## Pt<sub>3</sub>Li<sub>2</sub>B (space group P4<sub>3</sub>32)
DFT-r2SCAN results
average volume per atom: 13.0 Å³/atom
lab value: volume 12.84 Å³/atom (diffraction)